With DFT-PBEsol, we obtain for hexagonal NaAlAsH (space group P63mc, hexagonal) (+2% axial strain along [11-20] at fixed cross-section) a static dielectric constant of 11.5. With DFT (r2SCAN), we obtain for hexagonal VN (space group P-62m, hexagonal) (in the unit cell of TiN) a lowest optical phonon at the zone centre (negative if imaginary) of 214.1 cm⁻¹. Calculations on tetragonal ZrTa2N (space group P4/nmm, tetragonal) with PET-MAD-S 1.6 (machine-learned potential) yield a formation energy of -0.96 eV per atom. Calculations on tetragonal Y3RuZn2 (space group P4/mmm, tetragonal) with BEEF-vdW yield a lowest optical phonon at the zone centre (negative if imaginary) of 71.84 cm⁻¹. Calculations on MgCdHg3S5 (space group R3m) (-1.5% biaxial strain in the (10-10) plane) with hybrid DFT (HSE06) yield a calculated smallest direct gap of 1.100 eV. With mTASK, we obtain for trigonal YKSe2 (space group P-3m1, trigonal) (in the unit cell of YAgSe2) a calculated smallest direct gap of 4.058 eV. Calculations on SrGa2P2 (space group R-3m) with r2SCAN+SOC yield a formation energy of -0.79 eV per atom. With DFT-PBEsol, we obtain for tetragonal ordered Mg0.5Zn0.5O (space group P-4m2, tetragonal) (biaxial ε_∥ = +2%, (001) plane) a volume of 11.9 Å³ per atom. With hybrid DFT (HSE06), we obtain for orthorhombic SrCaMgAs2 (space group Cmc21, orthorhombic) a volume of 26.7 Å³ per atom. Calculations on monoclinic TiY3N4 (space group Pm, monoclinic) with hybrid DFT (HSE06) yield a density of states within about 0.2 eV of the Fermi level of 0.218 states/eV per atom, a shear modulus (Hill average) of 53.21 GPa, a Young's modulus (Hill average) of 141.7 GPa, a Poisson's ratio (Hill average) of 0.332, a longitudinal speed of sound in a polycrystal of 6.542 km/s and a transverse speed of sound in a polycrystal of 3.284 km/s. Calculations on tetragonal CaPd3B (space group P4mm, tetragonal) ([001]–[110] shear strain: +1.5%) with DFT-PBEsol yield a density of states within about 0.2 eV of the Fermi level of 0.378 states/eV per atom, an energy relative to the unstrained cell of 0.067 meV/atom and a shear stress of 0.087 GPa. With r2SCAN+D3(BJ)-ATM, we obtain for monoclinic CsHTe (space group P21/m, monoclinic) a volume of 38.7 Å³ per atom. Calculations on Pb5Se4Te (space group I4/mmm) with hybrid DFT (HSE06) yield a volume of 30.5 Å³ per atom. With hybrid DFT (HSE06), we obtain for cubic VMnAl2 (space group F-43m, cubic) (-3% axial strain along [110] at fixed cross-section) a lowest optical phonon at the zone centre (negative if imaginary) of 187.7 cm⁻¹. With MACE-MPA-0 (machine-learned potential), we obtain for Al2TaC3 (space group P-3m1) (remark: without LO-TO splitting) a highest zone-center phonon of 595 cm⁻¹. With vdW-DF3-opt2, we obtain for HfNb4 (space group C2/m) a density of states within about 0.2 eV of the Fermi level of 1.472 states/eV per atom. With PET-OMat-S (machine-learned potential), we obtain for rhombohedral Cd3BeSe4 (space group R3m, rhombohedral) a volume of 26.6 Å³ per atom. Calculations on LaYCu2 (space group P4/mmm) with PET-OMat-S (machine-learned potential) yield a lowest optical phonon at the zone centre (negative if imaginary) of 63.33 cm⁻¹. With hybrid DFT (HSE06), we obtain for orthorhombic V2AlZn5 (space group C222, orthorhombic) a lowest optical phonon at the zone centre (negative if imaginary) of 73.52 cm⁻¹. With hybrid DFT (HSE06), we obtain for orthorhombic K2PtS2 (space group Immm, orthorhombic) a calculated smallest direct gap of 3.075 eV. Calculations on trigonal Ta2WSnS8 (space group P3m1, trigonal) with hybrid DFT (HSE06) yield a calculated band gap of 0.00 eV. With DFT-PBEsol, we obtain for rhombohedral La2ZnNiO6 (space group R-3, rhombohedral) a volume of 11.3 Å³ per atom. With DFT-PBEsol, we obtain for V3Mo5 (space group P4/mmm) (at 12 GPa) a volume of 13.7 Å³ per atom. With OFR2, we obtain for Lu4Se3O4 (space group Amm2) a hole mass (harmonic mean over directions) of 0.162 m_e. Calculations on monoclinic ordered In0.25Ga0.75As0.25Sb0.75 (space group Cm, monoclinic) (at p = 3 GPa) with PET-MAD-S 1.6 (machine-learned potential) yield a volume of 22.4 Å³ per atom. With M08-SO, we obtain for 1T-HfSe2 (space group P-3m1, trigonal) (biaxially strained by +1.5% in the (0001) plane, cell otherwise fixed) a calculated band gap of 3.49 eV. When unstrained HfSe2 (P-3m1) is measured, the band gap is 1.1 eV. With DFT (r2SCAN), we obtain for monoclinic Mg2BN2I (space group C2/c, monoclinic) a lowest optical phonon at the zone centre (negative if imaginary) of 61.64 cm⁻¹, a mean electronic relative permittivity of 4.019 and a long-wavelength refractive index (mean over directions) of 2.005. Calculations on orthorhombic MoCoRh5Pb (space group Pmmm, orthorhombic) (in the unit cell of MoCoRh5Ga) with PET-OMat-S (machine-learned potential) (remark: without LO-TO splitting) yield a highest zone-center phonon of 271 cm⁻¹. Calculations on cubic CrPb4 (space group Im-3m, cubic) with hybrid DFT (HSE06) (remark: not the ground state) yield a magnetic moment of 0.72 μB per atom. With DFT-PBEsol, we obtain for Ba2SnPbO6 (space group R3) a volume of 16.6 Å³ per atom. Calculations on trigonal SiGe4C (space group P3m1, trigonal) (+0.75% axial strain in the [1-100] direction) with LDA+SOC yield a density of states within about 0.2 eV of the Fermi level of 0.087 states/eV per atom. With DFT (r2SCAN), we obtain for tetragonal Mg8In (space group I4/mmm, tetragonal) a lattice constant a of 9.480 Å, a lattice constant c of 4.483 Å, a density of 2.549 g/cm³ and a mean distance to the nearest neighbour of 3.143 Å.